First-principles data

Within DFT-LDA, tantalum tin selenide (TaSnSe₄) [No. 10] is found to have a calculated band gap of 0.00 eV. A (010)-oriented surface of GeSi₂N₄ [No. 11] (7.5 Å film) was studied in GGA-PBE, where its calculated band gap equals 0.95 eV. Experimentally, bulk Sb (amorphous) has a band gap of 0.1 eV. Within PBE+D3(BJ), a (0001)-oriented surface of A7 elemental antimony (7.4 Å film) is found to have a calculated band gap of 0.00 eV. A (112̄0)-oriented surface of SnSi₃C₄ [No. 156] (6.4 Å film) was studied in DFT-LDA, where its calculated band gap equals 0.69 eV. When TlBiS2 (R-3m) is measured, the band gap is 0.4 eV. TlBiS2 [R-3m] was studied in PBE0@PBE, where its calculated band gap equals 1.06 eV. Within GGA-PBE, Cu2MnPtS4 [Fmm2] is found to have a calculated band gap of 0.00 eV. potassium rubidium gold antimonide (KRb₂Au₃Sb₂) [No. 166] was studied in HSE06@PBE, where its calculated band gap equals 1.53 eV. Within GGA-PBE, HP3-silicon(IV) sulfide is found to have a calculated band gap of 3.27 eV. As measured, bulk PbSe (Fm-3m) has a band gap of 0.27 eV (powder, diffuse reflectance). A (110)-oriented surface of rock-salt lead monoselenide [No. 225] (4.4 Å film) was studied in HSE, where its calculated band gap equals 2.18 eV. Within HSE, hafnium tin selenide (HfSnSe₄) [No. 8] is found to have a calculated band gap of 1.09 eV. scandium aluminum oxide (Sc₃AlO₆) [No. 146] was studied in GGA-PBE, where its calculated band gap equals 4.39 eV. Within GGA-PBE, an ultrathin sheet of MoSeTe [No. 164] (2 layers) is found to have a calculated band gap of 1.05 eV. Within GGA-PBE, a slab model of the (001) surface of hafnium(IV) oxide (HfO₂) (about 8 Å thick, with S for the outermost O) is found to have a calculated band gap of 1.75 eV. Mg3CdO4 [C2/m] was studied in PBE0@PBE, where its calculated band gap equals 4.37 eV. Within GGA-PBEsol, Ga₃Al₃AsP₅ [No. 8] is found to have a calculated band gap of 1.34 eV. The (11-20) surface of Hf4Al2CN [P-3m1] (6.4 Å film) was studied in GGA-PBE, where its calculated band gap equals 0.00 eV.